DFT results

r²SCAN run on silver telluride (Ag₅Te₄) in I4/m finished: electrons per atom (filled shells, Ag 4d) = 9.8, band centre from the Fermi level (filled shells, Ag 4d) = -4.67 eV, electrons per atom (filled shells, Te 5s) = 1.9, band centre from the Fermi level (filled shells, Te 5s) = -11.31 eV, electrons per atom (filled shells, Te 5p) = 4.5, band centre from the Fermi level (filled shells, Te 5p) = -2.74 eV
r2SCAN+rVV10 run on C₇H₆Cu₂I₂N₂ in P2₁/c finished: mean Bader basin volume (Cu) = 14.5 Å³, mean Bader basin volume (C) = 10.2 Å³, mean Bader basin volume (N) = 14.2 Å³, mean Bader basin volume (H) = 6.1 Å³, mean Bader basin volume (I) = 41.5 Å³
r²SCAN run on RbPH₂ in C2/c finished: hole mass (along [10−1]) = 0.41 m_e, hole mass (along b) = 1.9 m_e, hole mass (along [101]) = 2.2 m_e
r²SCAN run on Mg₂PdAg₅ intermetallic in Pbam finished: interband ε2 (0.5 eV) = 104, interband ε2 (0.75 eV) = 26, interband ε2 (1 eV) = 12, interband ε2 (1.25 eV) = 7.4, interband ε2 (1.5 eV) = 5.3, interband ε2 (2 eV) = 3.6
r²SCAN run on ordered Ba₀.₈Ca₀.₂Mg in P4/mmm finished: interband ε2 (3 eV) = 6.4, interband ε2 (5 eV) = 2.1
r²SCAN run on LaSc₅Al₄ intermetallic in P4/mmm finished: bulk modulus = 63 GPa
r²SCAN run on Ca3Zn3Al2 in Pnma finished: states at the Fermi level = 0.57 per eV per atom
r²SCAN run on Na₂Tm₂B₂TeO₁₀ in P2₁/c finished: volume = 11.7 Å³/atom; vs experimental value: volume 11.82 Å³/atom (293 K, diffraction)
r²SCAN run on Mg2Pd3In in P-3m1 finished: mean Bader basin volume (Mg) = 5.6 Å³, mean Bader basin volume (Pd) = 23.2 Å³, mean Bader basin volume (In) = 17.1 Å³
r2SCAN+rVV10 run on C₁₃H₂₀ClGaN₂O₂ in P1̄ finished: mean electron effective mass = 8.80 m_e
r²SCAN run on scandium manganese ruthenium silicide (ScMnRuSi₂) in I4̄m2 finished: interband ε2 (3 eV) = 14, interband ε2 (5 eV) = 8.8
r²SCAN run on Be4B in P4/nmm finished: bulk modulus = 141 GPa; vs experimental value: bulk modulus 132 GPa (ceramic, contains BeO and BeB2 impurities and some porosity)
r²SCAN run on Sc₂MnSn₂ intermetallic in C2/m finished: formation energy = -0.50 eV/atom
r²SCAN run on Zn₈GaAl₂ intermetallic in C2/m finished: nearest neighbours (Zn–Zn) = 2.70 Å, nearest neighbours (Zn–Al) = 2.73 Å, nearest neighbours (Zn–Ga) = 2.76 Å
r²SCAN run on ordered Ta₂.₂Nb₀.₈B₄ in Immm finished: states at the Fermi level per eV per atom of its element (Ta 5d) = 0.46, states at the Fermi level per eV per atom of its element (Nb 4d) = 0.55, states at the Fermi level per eV per atom of its element (B 2p) = 0.071
r²SCAN run on V2MnB2 in Immm finished: volume = 9.6 Å³/atom
r2SCAN+rVV10 run on lanthanum yttrium magnesium telluride (La₄Y₃MgTe₈) in R3̄m finished: states at the Fermi level per eV per atom of its element (La 5d) = 1.21, states at the Fermi level per eV per atom of its element (La 4f) = 0.22, states at the Fermi level per eV per atom of its element (Y 4d) = 0.88, states at the Fermi level per eV per atom of its element (Te 5s) = 0.009, states at the Fermi level per eV per atom of its element (Te 5p) = 0.076
r²SCAN run on Mg₄Au intermetallic in I4/m finished: states at Fermi level with spin-orbit coupling = 0.33 per eV per atom
r²SCAN run on ScCoPtGa intermetallic in F4̄3m finished: largest spin moment within a sphere = 1.59 μB
r2SCAN+U run on MnO(SO₄) in P1̄ finished: field gradient Vzz (S) = -2.74 ×10²¹ V/m², field gradient's asymmetry (S) = 0.24, quadrupole coupling size (S) = 4.60 MHz, highest NQR line (S) = 2.32 MHz
r²SCAN run on LaRh intermetallic in Pnma finished: plasma frequency = 2.64 eV, rms Fermi velocity = 4.27 ×10⁵ m/s, resistivity times mean free path = 32.2 ×10⁻¹⁶ Ω m², lowest plasma frequency = 2.14 eV, highest plasma frequency = 3.14 eV, resistivity times mean free path along best axis = 24.4 ×10⁻¹⁶ Ω m²
HSE06 run on TlPbO(AsO₄) in C2/c finished: theoretical band gap = 3.66 eV
r²SCAN run on Fe₆CoPd₅ intermetallic in Immm finished: net magnetic moment = 1.84 μB/atom
r²SCAN run on zirconium aluminum nitride (Zr₃AlN) in Cmcm finished: mean interband ε2 from 800 to 2500 nm = 21
r²SCAN run on La₂YAg₂ intermetallic in P4/mbm finished: plasma frequency = 2.47 eV, rms Fermi velocity = 2.41 ×10⁵ m/s, resistivity times mean free path = 21.1 ×10⁻¹⁶ Ω m², lowest plasma frequency = 2.45 eV, highest plasma frequency = 2.52 eV, resistivity times mean free path along best axis = 19.4 ×10⁻¹⁶ Ω m²
r2SCAN+U+rVV10 run on KCuFeBr5 in P1 finished: net magnetic moment = 0.00 μB/atom
r²SCAN run on PmHoO₂Te in P2₁/m finished: mean Bader charge (Pm) = 2.07 e, mean Bader charge (Ho) = 2.08 e, mean Bader charge (O) = -1.41 e, mean Bader charge (Te) = -1.33 e
r2SCAN+rVV10 run on Ca₃Bi₅ intermetallic in I4̄m2 finished: absorption of a small sphere in water (400 to 700 nm) = 16 μm²/μm³, absorption of a small sphere in water (700 to 1350 nm) = 3.4 μm²/μm³
r2SCAN+rVV10 run on C15H16N2O3 in P-1 finished: energy above hull = 163 meV/atom, cohesive energy = 4.98 eV/atom, density = 1.39 g/cm³
r²SCAN run on lead mercury fluoride (Pb₄HgF₁₀) in R3̄m finished: theoretical least direct gap with spin-orbit coupling = 2.97 eV
r²SCAN run on Y5CoAg2 in Pbam finished: interband ε2 (0.5 eV) = 75, interband ε2 (0.75 eV) = 53, interband ε2 (1 eV) = 35, interband ε2 (1.25 eV) = 24, interband ε2 (1.5 eV) = 24, interband ε2 (2 eV) = 16
r2SCAN+rVV10 run on thallium ruthenium chloride (TlRuCl₆) in C2/c finished: nearest neighbours (Ru–Cl) = 2.29 Å, nearest neighbours (Tl–Cl) = 3.11 Å